Computed values

We ran DFT-PBEsol on ordered GeS0.5Se0.25Te0.25 (space group Cm) and found that its formation energy is -0.21 eV/atom.
We ran DFT-PBEsol on Hf3GeO8 (space group P-43m) and found that its lowest optical phonon at the zone centre (negative if imaginary) is 109.6 cm⁻¹, its mean lattice thermal conductivity at 300 K is 7.032 W/(m K) and its mean lattice thermal conductivity at 300 K with a single isotope of each element is 7.053 W/(m K).
We ran DFT-r2SCAN on ordered TiIn0.5Al1.5 (space group Cmmm) and found that its electron-phonon coupling constant λ is 0.195 and its electrons' mean free path at 300 K is 12.78 nm.
We ran DFT-r2SCAN on wurtzite magnesium telluride (at 1 gigapascals) (remark: without LO-TO splitting) and found that its highest zone-center phonon frequency is 274 cm-1.
We ran PET-OMat-S (machine-learned potential) on YIrSi3 (space group I4mm) and found that its volume is 17.3 Å³/atom.
When Nb2WB6 (space group R-3m) is calculated with PET-OMAD-S (machine-learned potential), the volume is 8.9 Å³/atom.
We ran PET-OMat-S (machine-learned potential) on MgLaZn (space group P-62m) and found that its lowest optical phonon at the zone centre (negative if imaginary) is 64.22 cm⁻¹.
We ran DFT-r2SCAN on Ga3AlN3As (space group Pm) and found that its mean distance from Ga to its 2 nearest neighbours is 1.999 Å.
When Hf2MoAu (space group P4/mmm) is calculated with vdW-DF3-opt2 (remark: without LO-TO splitting), the highest zone-center phonon frequency is 198 cm-1.
We ran DFT-HSE06 on HfTaPt10 (space group C2/m) (under biaxial strain of -3% in the (001) plane) and found that its density of states within about 0.4 eV of the Fermi level is 0.521 states/eV per atom and its mean in-plane stress, positive in tension is -9.329 GPa.
We ran DFT-r2SCAN on AgIn5S8 (space group P-42m) (remark: without LO-TO splitting) and found that its highest zone-center phonon frequency is 353 cm-1.
When Ti3NbMoSi3 (space group P4mm) is calculated with DFT-r2SCAN, the density is 5.641 g/cm³, the mean distance to the nearest neighbour is 2.629 Å, the lattice constant a is 3.702 Å, the lattice constant c is 8.949 Å and the mean distance from the Si site to its 12 nearest neighbours is 2.809 Å.
When In5GaAs2Sb4 (space group Cm) is calculated with PET-MAD-S 1.6 (machine-learned potential), the volume is 31.6 Å³/atom.
We ran DFT-PBEsol on KMgSbCl6 (space group P312) and found that its mean electron effective mass is 1.22 m_e.
We ran HISS+SOC on K2YBiS4 (space group P2/m) and found that its lowest optical phonon at the zone centre (negative if imaginary) is -27.45 cm⁻¹.
Experimentally, AgTlSe2 (P-31m) has a volume of 28.01 Å³/atom (diffraction). When AgTlSe2 (space group R-3m) is calculated with HISS, the volume is 23.2 Å³/atom.
We ran DFT-PBEsol on ordered Ba2AuAs0.5P0.5 (space group P2/m) and found that its bulk modulus is 29 GPa.
When ScCuIn (space group F-43m) (on the lattice of ScZnIn) is calculated with LDA+SOC, the density of states within about 0.2 eV of the Fermi level is 1.213 states/eV per atom and the mean Fermi velocity is 2.591 10⁵ m/s.
Experimentally, MgTiO3 (R-3) has a band gap of 3.7 eV (298 K). When magnesium titanate (MgTiO3) (space group Cmc21) is calculated with SCAN+rVV10, the computed smallest direct gap is 2.920 eV.
When Pd2PtCu (space group P4/mmm) is calculated with SevenNet-0 (machine-learned potential), the volume is 14.6 Å³/atom.
We ran DFT-PBEsol on YCu2Al3 (space group P6/mmm) (+4.5% shear strain between [0001] and [11-20]) and found that its computed band gap is 0.00 eV.
When ordered In0.25Al0.75P0.25As0.75 (space group Pmm2) (ε_[010] = -3%, uniaxial) is calculated with DD-r2SCANH, the computed smallest direct gap is 2.069 eV.
We ran MACE-MPA-0 (machine-learned potential) on Li6InSn (space group P-6m2) and found that its bulk modulus is 24 GPa.
We ran DFT-HSE06 on TiIrCu (space group Cmcm) (in the unit cell of ZrIrCu) and found that its density of states within about 0.2 eV of the Fermi level is 0.543 states/eV per atom.
We ran DFT-r2SCAN on ordered chalcopyrite zinc tin phosphide (ε_[110] = -3%, uniaxial) and found that its volume is 22.2 Å³/atom.
When hexagonal Al4SiC4 (under biaxial strain of -1.5% in the (0001) plane) is calculated with DFT-r2SCAN, the energy relative to the unstrained cell is 7.974 meV/atom and the mean in-plane stress, positive in tension is -7.842 GPa.
We ran PET-OMat-S (machine-learned potential) on Ba3Sr3P3ICl2 (space group Cm) ((001)-plane biaxial strain: -3.6%, cell clamped out of plane) and found that its lowest optical phonon at the zone centre (negative if imaginary) is 60.10 cm⁻¹.
We ran DFT-r2SCAN on ordered Hf0.75Zr0.25GeSb (space group I4mm) (at 4 gigapascals) and found that its change in volume is -3.416 %.
When BaY2Ag3 (space group P4/mmm) is calculated with DFT-r2SCAN, the lattice constant a is 3.757 Å, the lattice constant c is 11.32 Å, the density is 6.636 g/cm³ and the mean distance to the nearest neighbour is 3.163 Å.
When ZnS (P63mc) is measured, the band gap is 3.91 eV (2H, 2 K, gap at Gamma). We ran DFT-HSE06 on 2H-zinc sulfide and found that its computed band gap is 3.46 eV.
When ordered Mg0.4Cd0.6S0.2Se0.8 (space group Imm2) is calculated with PET-MAD-S 1.6 (machine-learned potential), the volume is 27.1 Å³/atom.
Measurements on SnO2 (tetragonal, P42/mnm) find a band gap of 3.6 eV. When tin dioxide (SnO2) (space group Pnma) is calculated with DFT-PBEsol, the computed band gap is 1.54 eV.